Calculated properties

Q: What does DFT-PBEsol give for a sheet of As4P3I3 (remark: doubtful)?
A: The conduction band minimum below the vacuum level is 4.79 eV.

Task: estimate the PET-MAD-S 1.6 (machine-learned potential) result for Al2Ga2Sb3Bi [Pmm2].
Answer: Voigt–Reuss–Hill shear modulus 26.60 GPa, modulus of elasticity (Hill average) 67.38 GPa, ω_max(Γ) of the simulation cell 317.9 cm^-1, energy relative to the composition-weighted average of Ga4Sb3Bi and Al4Sb3Bi in their Pmm2 forms 5.591 meV/atom, Poisson's ratio (Voigt–Reuss–Hill average) 0.267 and isotropic aggregate V_P 3.963 km/s

Q: What does DFT-PBEsol give for a Li substitutional in hcp Sc (substituted fraction x = 1/36)?
A: The lattice parameter a is 3.270 Å, the c lattice constant is 5.083 Å, the average distance from the dopant site to its 12 nearest neighbors is 3.231 Å and the relative variation of the volume per atom is -0.407 %.

Q: What does DFT-PBE give for the (001) face of rock-salt LiCl [Fm-3m] (thickness t = 5.1 Å)?
A: The computed E_gap is 5.92 eV.
Experimentally, bulk LiCl (Fm-3m) has a band gap of 9.4 eV.

Q: What does DFT-PBE give for the (010) face of AuCuIn8 [C222] (thickness t = 11.9 Å)?
A: The mean nearest-neighbour distance is 2.802 Å, the film thickness t from the outermost nuclear positions is 9.018 Å and the shortest interatomic contact is 2.785 Å.

Q: What does DFT-PBE give for the (110) face of MgHfN2 [I-42d] (thickness t = 5.1 Å)?
A: The mean nearest-neighbour distance is 2.004 Å, the film thickness t from the outermost nuclear positions is 3.686 Å and the shortest interatomic contact is 1.928 Å.

Q: What does PET-OMat-S (machine-learned potential) give for Na2TaNbS6 [R3]?
A: The ΔE_f is -1.00 eV atom⁻¹.

Task: estimate the DFT (r2SCAN) result for AlAs.
Answer: computed E_gap 1.80 eV
In experiments on AlAs (F-43m), the band gap is 2.17 eV (298 K).

Task: estimate the PBE+U result for Sb at the Pb position in tetragonal PbTiO3 [P4mm] (doped with 25% antimony).
Answer: computed largest spacing between adjacent energy levels near the Fermi level 1.847 eV and computed energy separation between the highest filled and lowest empty states 0.172 eV

Task: estimate the WC result for the (111) surface of fluorite-type CoSi2 [Fm-3m] (12.3 Å film).
Answer: computed E_gap 0.00 eV

Q: What does DFT-PBEsol give for Ge at the Si position (site 2 of 3) in Sn3Si3N8 [Pm] (substituted fraction x = 1/6)?
A: The computed largest spacing between adjacent energy levels near the Fermi level is 1.373 eV and the computed energy separation between the highest filled and lowest empty states is 1.373 eV.

Task: estimate the PBE0@PBE result for a sheet of In2SeS [R3m] (1 layer).
Answer: computed minimum vertical band gap 3.226 eV

Task: estimate the DFT (LDA) result for the (010) face of orthorhombic AgInS2 (thickness t = 16.3 Å).
Answer: ionization potential 5.97 eV

Task: estimate the DFT-PBE result for tetragonal PtS.
Answer: computed E_gap 0.36 eV
Measurements on it find an optical gap of 0.8 eV (300 K, direct).

Q: What does DFT-PBEsol give for the (11-20) face of MgCd2ZnS4 [P3m1] (thickness t = 8.0 Å)?
A: The conduction band minimum below the vacuum level is 3.92 eV.

Q: What does HSE06@PBE give for a neutral Si antisite on the Zn site in ZnSiO3 [R32] (cell size N_atoms = 40)?
A: The computed largest spacing between adjacent energy levels near the Fermi level is 2.960 eV and the computed energy separation between the highest filled and lowest empty states is 2.582 eV.

Task: estimate the DFT-PBE result for Te at the As position in GaAlNAs [R3m] (substituted fraction x = 1/7).
Answer: substitution energy E_sub 0.66 eV

Q: What does r2SCAN+D3(BJ)-ATM give for Si at the Ga position in a sheet of GaTeCl (substituted fraction x = 1/12)?
A: The net magnetic moment of the simulation cell (spin only) is 1 Bohr magnetons and the largest on-site spin moment is 0.133 Bohr magnetons.

Q: What does DFT-PBEsol give for the (100) surface of Bi2O2Se [I4/mmm] (3.9 Å film)?
A: The conduction band minimum below the vacuum level is 3.48 eV.

Task: estimate the DFT-PBEsol result for a neutral Zn antisite on the Ge site (site 2 of 2) in MgZnGe2O6 [R3] (40-atom supercell, elemental reference states).
Answer: formation energy E_f 4.49 eV

Q: What does DFT (r2SCAN) give for the (101) face of t-ZrO2 (thickness t = 14.7 Å)?
A: The ionization potential is 7.05 eV.

Task: estimate the r2SCAN+D3(BJ) result for P at the S position in β-GaS (substituted fraction x = 1/16).
Answer: net magnetic moment of the simulation cell (spin only) 1 Bohr magnetons and largest on-site spin moment 0.199 Bohr magnetons

Task: estimate the PET-MAD-S 1.6 (machine-learned potential) result for TiNbSi4 [F222].
Answer: cell volume per atom 14.2 A^3/atom

Task: estimate the DFT-PBE result for PbGeC2 [P3m1].
Answer: Voigt–Reuss–Hill shear modulus 85.74 GPa, modulus of elasticity (Hill average) 206.5 GPa, C11 237.1 GPa, C12 60.81 GPa, C13 39.79 GPa and C33 292.9 GPa